{"formula": "rhombohedral Ca3SiO5", "sg": "R3m, #160", "case": "N substitutional on O (N_O) (site 1 of 9), 1/15 substitution", "xc": "PBEsol", "cell length a [angstrom]": 7.095, "lattice parameter c [angstrom]": 25.17, "mean nearest-neighbor distance dNN of the dopant site [angstrom]": 1.727, "relative change in mean atomic volume [%]": 0.559}
{"formula": "HfWO4", "sg": "P4/mmm, #123", "case": "Nb substitutional on Hf (Nb_Hf), 1/4 substitution", "xc": "PBEsol", "cell length a [angstrom]": 3.526, "lattice parameter c [angstrom]": 4.874, "mean distance between the dopant and its 8 nearest neighbours [angstrom]": 2.159, "relative change in mean atomic volume [%]": -0.519}
{"formula": "Ge3Si5", "sg": "P3m1, #156", "xc": "PBE", "cell length a [angstrom]": 3.926, "lattice parameter c [angstrom]": 12.97}
{"formula": "211 MAX phase V2AlC", "case": "In substitutional on Al (In_Al), 1/8 substitution", "xc": "r²SCAN", "cell length a [angstrom]": 2.900, "lattice parameter c [angstrom]": 13.18, "mean distance between the dopant and its 12 nearest neighbours [angstrom]": 2.841, "relative change in mean atomic volume [%]": 1.572}
{"formula": "LaNdO3", "sg": "P3m1, #156", "xc": "LDA", "cell length a [angstrom]": 3.805, "lattice parameter c [angstrom]": 5.923, "theoretical density [g/cc]": 7.406, "mean nearest-neighbour distance [angstrom]": 2.346, "minimum atomic pair distance r_min [angstrom]": 2.265}
{"formula": "InSb", "sg": "P3m1, #156", "case": "Pb substitutional on In (Pb_In), 1/18 substitution", "xc": "PBEsol", "cell length a [angstrom]": 4.629, "lattice parameter c [angstrom]": 7.557, "mean distance between the dopant and its 4 nearest neighbours [angstrom]": 2.950, "relative change in mean atomic volume [%]": 0.951}
{"formula": "Mg4GeSiO8", "sg": "Ima2, #46", "case": "Cu substitutional on Mg (Cu_Mg) (site 1 of 4), 1/8 substitution", "xc": "PBE", "cell length a [angstrom]": 5.793, "lattice parameter b [angstrom]": 8.559, "lattice parameter c [angstrom]": 11.65, "mean distance between the dopant and its 6 nearest neighbours [angstrom]": 2.123, "relative change in mean atomic volume [%]": 0.651}
{"formula": "Si2N2O", "sg": "Cmc21", "case": "Sb substituting for Si, 1 in 12", "xc": "PBEsol", "cell length a [angstrom]": 9.089, "lattice parameter b [angstrom]": 5.545, "lattice parameter c [angstrom]": 4.913, "mean distance between the dopant and its 4 nearest neighbours [angstrom]": 2.039, "relative change in mean atomic volume [%]": 3.061}
{"formula": "Sc6MgCdC2", "sg": "Fm-3m, #225", "case": "In substitutional on Mg (In_Mg), 1/4 substitution", "xc": "PBEsol", "cell length a [angstrom]": 9.073, "mean distance between the dopant and its 12 nearest neighbours [angstrom]": 3.164, "relative change in mean atomic volume [%]": -0.578}
{"formula": "AgInSe2", "sg": "P4/nmm, #129", "case": "Mn substitutional on Ag (Mn_Ag), 1/8 substitution", "xc": "PBEsol", "cell length a [angstrom]": 3.932, "lattice parameter c [angstrom]": 11.32, "mean distance between the dopant and its 6 nearest neighbours [angstrom]": 2.641, "relative change in mean atomic volume [%]": -0.026}
{"formula": "SbAs", "sg": "R3m, #160", "xc": "LDA", "cell length a [angstrom]": 4.034, "lattice parameter c [angstrom]": 10.44, "theoretical density [g/cc]": 6.657, "mean nearest-neighbour distance [angstrom]": 2.722, "minimum atomic pair distance r_min [angstrom]": 2.722, "measured": "a = 4.066, c = 10.889 Å (single crystal, 295 K, single-crystal X-ray diffraction); SbAs (allemontite, R-3m): density = 6 g/cm³"}
{"formula": "HfN", "sg": "P63/mmc, #194", "case": "F substitutional on N (F_N), -3% biaxial strain in the (0001) plane, 1/18 doping", "xc": "PBE", "cell length a [angstrom]": 3.056, "lattice parameter c [angstrom]": 5.585, "mean distance between the dopant and its 6 nearest neighbours [angstrom]": 2.348, "relative change in mean atomic volume [%]": 0.906}
{"formula": "TaW6", "sg": "Fmmm, #69", "xc": "r²SCAN", "cell length a [angstrom]": 3.185, "lattice parameter b [angstrom]": 4.516, "lattice parameter c [angstrom]": 31.57, "theoretical density [g/cc]": 18.78, "mean nearest-neighbour distance [angstrom]": 2.741, "avg. distance from Ta to its 8 NNs [angstrom]": 2.787}
{"formula": "CaCH2O3Cl", "sg": "C2/m", "case": "Se substituting for Cl, 1 in 4", "xc": "r²SCAN", "cell length a [angstrom]": 9.905, "lattice parameter b [angstrom]": 7.309, "lattice parameter c [angstrom]": 6.918, "mean distance between the dopant and its 2 nearest neighbours [angstrom]": 2.246, "relative change in mean atomic volume [%]": 1.637}
{"formula": "HfSnS4", "sg": "Imma, #74", "case": "Sb substitutional on S (Sb_S) (next to 1 Hf and 2 Sn), 1/16 substitution", "xc": "PBE", "cell length a [angstrom]": 7.408, "lattice parameter b [angstrom]": 7.723, "lattice parameter c [angstrom]": 11.40, "mean distance between the dopant and its 3 nearest neighbours [angstrom]": 2.495, "relative change in mean atomic volume [%]": 12.86}
{"formula": "PdZnAl4", "sg": "R-3m, #166", "xc": "PBEsol", "cell length a [angstrom]": 4.158, "lattice parameter c [angstrom]": 20.57}
{"formula": "Cd4Mg2S3Se3", "sg": "P-3m1, #164", "case": "Br substitutional on S (Br_S) (next to 6 Mg), 1/9 substitution", "xc": "PBE", "cell length a [angstrom]": 3.938, "lattice parameter c [angstrom]": 19.39, "mean distance between the dopant and its 6 nearest neighbours [angstrom]": 2.938, "relative change in mean atomic volume [%]": 2.172}
{"formula": "Mg2CdZnS4", "sg": "R3m", "case": "Sb substituting for S (next to 1 Mg and 3 Zn), 1 in 16", "xc": "r²SCAN", "cell length a [angstrom]": 4.009, "lattice parameter c [angstrom]": 39.79, "mean distance between the dopant and its 4 nearest neighbours [angstrom]": 2.643, "relative change in mean atomic volume [%]": 2.594}
{"formula": "V2MoO8", "case": "free-standing 2D crystal", "xc": "r²SCAN", "cell length a [angstrom]": 3.607, "lattice parameter b [angstrom]": 18.53, "mean nearest-neighbour distance [angstrom]": 1.708, "distance between the outermost atomic planes [angstrom]": 4.276}
{"formula": "LiAgO", "sg": "P-42m, #111", "xc": "PBE", "cell length a [angstrom]": 4.480, "lattice parameter c [angstrom]": 8.972}
{"formula": "In2SbAs", "sg": "P-4m2, #115", "xc": "r²SCAN", "cell length a [angstrom]": 4.481, "lattice parameter c [angstrom]": 6.338}
{"formula": "MnCoPd3Pt3", "sg": "P-4m2", "xc": "PBEsol", "cell length a [angstrom]": 3.841, "lattice parameter c [angstrom]": 7.665}
{"formula": "NbMo3S8", "sg": "Pmm2, #25", "case": "In substitutional on Mo (In_Mo) (site 1 of 3), 1/6 substitution", "xc": "r²SCAN+D3(BJ)", "cell length a [angstrom]": 3.286, "lattice parameter b [angstrom]": 12.10, "lattice parameter c [angstrom]": 5.698, "mean distance between the dopant and its 6 nearest neighbours [angstrom]": 2.560, "relative change in mean atomic volume [%]": 4.124}
{"formula": "In2Ga3As5", "sg": "I-4m2, #119", "xc": "PBEsol", "cell length a [angstrom]": 4.119, "lattice parameter c [angstrom]": 29.23, "theoretical density [g/cc]": 5.447, "mean nearest-neighbour distance [angstrom]": 2.499, "minimum atomic pair distance r_min [angstrom]": 2.470}